HSE06 gives MgZrAg (space group No. 129) an elastic modulus C33 of 84.22 GPa, an elastic modulus C44 of 61.79 GPa, a VRH Poisson's ratio of 0.245, an isotropic aggregate V_P of 4.587 km s⁻¹, a polycrystalline transverse sound velocity of 2.665 km s⁻¹ and a Debye temperature from elastic wave velocities of 320.8 K. PBEsol gives Ti2Ru2CoCuAl2 (space group No. 115) an elastic modulus C33 of 274.4 GPa, an elastic modulus C44 of 115.9 GPa, a VRH Poisson's ratio of 0.307, an isotropic aggregate V_P of 6.522 km s⁻¹, a polycrystalline transverse sound velocity of 3.443 km s⁻¹ and a Debye temperature from elastic wave velocities of 485.4 K. PBEsol gives η-AuSn4 (space group No. 68) (+1% [010] uniaxial strain) an atomic volume of 25.0 Å3/atom. In experiments on unstrained AuSn4 (Aea2), the volume is 24.84 Å³/atom (diffraction). PBEsol gives NbV4Rh5 (space group No. 123) (+2.4% [100] uniaxial strain) a density of states N(E) averaged over approximately E_F ± 0.2 eV of 1.114 states/eV per atom, an elastic strain energy of 7.896 meV per atom and a uniaxial tensile stress (negative in compression) of 7.266 GPa. PBEsol gives Ta5W2 (space group No. 12) a Debye temperature from elastic wave velocities of 278.5 K. PET-OMAD-S (machine-learned potential) predicts that AgCuAl (space group No. 74) has a polycrystalline shear modulus in the Voigt-Reuss-Hill approximation of 55.18 GPa, a Hill-averaged Young's modulus of 142.1 GPa, a VRH Poisson's ratio of 0.287, an isotropic aggregate V_P of 4.910 km s⁻¹, a polycrystalline transverse sound velocity of 2.683 km s⁻¹ and a Debye temperature from elastic wave velocities of 366.8 K. optB88-vdW gives filled beta-cristobalite-type CsTaN2 a bulk modulus K of 110 GPa. r²SCAN gives Y4Ag3Zn (space group No. 123) (+1% biaxial strain parallel to (001)) a strain perpendicular to the (001) plane of -1.056 %. WC gives Mn2C (space group No. 58) (+1.6% [010] uniaxial strain) a magnetic moment per atom of 0.98 Bohr magnetons per atom. PET-OMAD-S (machine-learned potential) gives AuInSe2 (space group No. 166) a lowest zone-centre optic mode frequency (negative when imaginary) of 49.77 cm-1. RPA@r2SCAN gives ZrNiSi (space group No. 186) a heat of formation of -0.83 eV per atom. LDA predicts that Nb2RuIrO8 (space group No. 44) has a magnetic moment per atom of 0.04 Bohr magnetons per atom. LDA gives epsilon-dititanium nitride (space group No. 136) (+2.4% biaxial strain parallel to (100)) an atomic volume of 12.1 Å3/atom. As measured, unstrained Ti2N (P42/mnm) has a volume of 12.37 Å³/atom (diffraction). LDA gives Co2TiSi2 (space group I4/mmm) a density of states N(E) averaged over approximately E_F ± 0.2 eV of 0.535 states/eV per atom. r²SCAN gives Ge7SiC4 (space group P3m1) a lattice parameter along the a axis of 3.437 angstrom, a lattice constant c of 17.69 angstrom, a D_calc of 5.362 g/cm^3 and an average nearest-neighbor distance ⟨d_NN⟩ of 1.994 angstrom. PBEsol gives Cs4RbKAs2 (space group No. 187) (same cell size and shape as Cs4RbKSb2) a density of states N(E) averaged over approximately E_F ± 0.2 eV of 0.639 states/eV per atom.